compound & symmetry & system & theory & remark & result & experimental value \\
\hline
Ni$_{2}$AuAg & Pmm2, #25 & - & DFT (PBEsol) & - & mean atomic volume 14 Å³ per atom & - \\
CdHgSeTe & R3m, #160 & pressurized to 3 GPa & HSE06+D3(BJ) & - & calculated lowest direct band-gap energy E$_{dir}$ 0.431 eV & - \\
silver chloride (AgCl) & Pm-3m, #221 & - & DFT (PBEsol) & - & energy relative to the Cmcm phase 65.22 meV atom⁻¹ & - \\
CsSbP$_{2}$O$_{8}$ & P-3, #147 & [0001] axis strained uniaxially by +0.8% & DFT (PBEsol) & - & mean atomic volume 16 Å³ per atom & unstrained CsSbP2O8 (P-3): volume = 15.50 Å³/atom (293 K, diffraction) \\
CuGaSiO₄ & Cc & - & hybrid DFT (HSE06) & - & calculated band-gap energy 1.8 eV & - \\
cinnabar-type CdTe & P3121 & +3% biaxial strain in the (10-10) plane, other dimensions held & RPBE & - & calculated band-gap energy 0.0 eV & unstrained CdTe (phase not stated): band gap = 1.5 eV (rounded value) \\
CaSn$_{2}$O$_{5}$ & Cmcm, #63 & - & DFT (LDA) & - & enthalpy of formation -2.4 eV atom⁻¹ & - \\
InGaP$_{2}$ & P3m1, #156 & - & PET-OMat-S (machine-learned potential) & - & mean atomic volume 24 Å³ per atom & - \\
MgHg$_{2}$S$_{2}$Se & P3m1, #156 & - & SevenNet-l3i5 (machine-learned potential) & - & C44 12.95 GPa; Hill-averaged Poisson ratio 0.353; longitudinal sound velocity v$_{l}$ (polycrystalline) 3.347 km/s; transverse elastic wave velocity in the polycrystal 1.595 km/s; Θ$_{D}$ (elastic) 178.1 K & - \\
lead indium niobate (Pb$_{2}$InNbO$_{6}$) & Amm2, #38 & - & DFT (PBE) & - & bulk modulus K 75 GPa & - \\
BaPbHf$_{2}$O$_{6}$ & Pm, #6 & - & DFT (PBE) & doubtful: it includes the strain energy of another functional's geometry & enthalpy of formation -3.1 eV atom⁻¹ & - \\
Tl2CO3 & C2/m & +4.5% biaxial strain in the (010) plane & DFT (PBEsol) & - & electron effective mass 0.85 m_e & - \\
MgCdZn2O4 & P3m1 & - & DFT (PBE) & - & unit-cell parameter a 3.363 angstrom; lattice constant c 10.96 angstrom; density ρ 5.127 g/cm3; nearest-neighbor distance averaged over all atoms 2.017 angstrom & - \\
BaPSe$_{3}$ & P2$_{1}$/c, #14 & under uniaxial strain of +1.6% in the [001] direction, other dimensions fixed & PET-OMat-S (machine-learned potential) & - & elastic strain energy 1.124 meV atom⁻¹; longitudinal stress in uniaxial tension (+) or compression (−) 0.724 GPa & - \\
GeSiO4 & I41md & +2.25% uniaxial strain along [001], other dimensions held & DFT (PBEsol) & - & nearest-neighbor distance averaged over all atoms 1.810 angstrom; minimum first-shell coordination distance d$_{min}$ of O 1.788 angstrom; distance from oxygen to the furthest atom in its first coordination sphere 1.907 angstrom & - \\
Sr$_{5}$Ni$_{2}$BiO$_{10}$ & I4/mmm, #139 & - & PBE+U & - & enthalpy of formation -2.3 eV atom⁻¹ & - \\
Cu$_{2}$CrGeO$_{5}$ & P4/nmm, #129 & - & PBE+U & - & maximum spin magnetic moment on a single atom 2.900 μ_B & - \\
ZrGe$_{2}$SiO$_{8}$ & C2/m, #12 & - & SevenNet-0 (machine-learned potential) & - & enthalpy of formation -2.2 eV atom⁻¹ & - \\
PbGeSSe & Pmm2, #25 & - & PET-OMat-S (machine-learned potential) & - & enthalpy of formation -0.3 eV atom⁻¹ & - \\
SnSi$_{7}$C$_{8}$ & P3m1, #156 & - & PET-OMat-S (machine-learned potential) & - & enthalpy of formation -0.1 eV atom⁻¹ & - \\
Ba$_{2}$SrTi$_{3}$O$_{9}$ & Pm, #6 & biaxially strained by -1.2% in the (001) plane & DFT (r2SCAN) & - & hole effective mass (harmonic mean over directions) 1.240 m_e; elastic strain energy 2.476 meV atom⁻¹; mean in-plane stress (negative in compression) -2.588 GPa & - \\
Sc$_{4}$In$_{2}$GaAlN$_{8}$ & Cm, #8 & - & DFT (LDA) & - & calculated band-gap energy 0.9 eV & - \\
HfSnS4 & - & sheet, +4.5% uniaxial strain along a shortest lattice vector, other dimensions held & DFT (LDA) & - & E$_{vac}$ − E$_{CBM}$ 6.5 eV & - \\
TaVC$_{2}$ & P4/mmm, #123 & lattice parameters set to TaNbC$_{2}$ values & PET-OMAD-S (machine-learned potential) & - & C44 126.5 GPa & - \\